Simulation summary

Task: estimate the r²SCAN result for hexagonal AgAlSe2 in P63/mmc.
Answer: atomic volume 23.2 A^3/atom
When AgAlSe2 (I-42d) is measured, the volume is 23.83 Å³/atom (diffraction).

Q: What does r²SCAN give for Ca4Sn2Te7Se in Pm?
A: The atomic volume is 32.2 A^3/atom.

Task: estimate the MACE-MPA-0+D3(BJ) (machine-learned potential) result for rhombohedral Ca3Lu4O9 in R32.
Answer: atomic volume 14.2 A^3/atom

Q: What does r2SCAN+D3(BJ) give for hexagonal Cl2IRb in P63/mmc?
A: The hole effective mass mh* harmonically averaged over directions is 2.089 mₑ.

Task: estimate the LDA result for VWS3Se in P3m1.
Answer: net magnetic moment μ 0.05 μB/atom

Task: estimate the GGA-PBEsol result for tetragonal ordered Mg0.5Hg0.5S in P-4m2 (-1% strain applied along the [100] axis) (remark: without LO-TO splitting).
Answer: highest phonon wavenumber at q = 0 (without LO–TO splitting) 346 1/cm

Q: What does rVV10 give for monoclinic Ac2Te6Tl3Y in C2/m (remark: doubtful: it includes the strain energy of another functional's geometry)?
A: The formation energy per atom is -1.08 eV/atom.

Task: estimate the BEEF-vdW result for monoclinic AgAu4 in C2/m.
Answer: atomic volume 18.6 A^3/atom

Task: estimate the HSE result for tetragonal AlFeLa2O6 in I4/m (-1.5% equibiaxial strain in (001)) (remark: not the ground state; doubtful: two programs disagree under PBEsol).
Answer: E(ε) − E(0) 5.518 meV per atom

Q: What does AM05 give for tetragonal ordered Cd0.5Mg0.5S0.5Se0.5 in P-4m2?
A: The formation energy per atom is -0.93 eV/atom.

Q: What does r²SCAN give for rhombohedral ordered Mg0.5Cd0.5S0.5Te0.5 in R3m?
A: The formation energy per atom is -0.98 eV/atom.

Task: estimate the LDA result for tetragonal As2CdRb2Sr in P-4m2 (remark: without LO-TO splitting).
Answer: highest phonon wavenumber at q = 0 (without LO–TO splitting) 205 1/cm

Task: estimate the DD-RSH-CAM result for AlN in P42/mnm (+3% uniaxial strain along [110]).
Answer: calculated Eg^dir 5.881 eV
As measured, AlN (F-43m) has a smallest direct gap of 5.93 eV (film, spectroscopic ellipsometry).

Q: What does r²SCAN give for cubic SiTi in Fm-3m?
A: The lattice parameter along the a axis is 5.089 Å, the ρ is 3.828 g/cm^3, the mean distance to the closest neighbouring atom is 2.544 Å and the mean nearest-neighbour (NN) distance of silicon for a coordination number of 6 is 2.544 Å.
Measurements on SiTi (FeB type, Pnma) find a density of 4.34 g/cm³.

Q: What does HSE12s+SOC give for monoclinic Al2CuISe3 in Cm (at a pressure of 4 GPa)?
A: The calculated Eg^dir is 2.521 eV.

Task: estimate the r²SCAN result for monoclinic ordered Y2Al0.5Ga0.5Si2 in C2/m.
Answer: formation energy per atom -0.78 eV/atom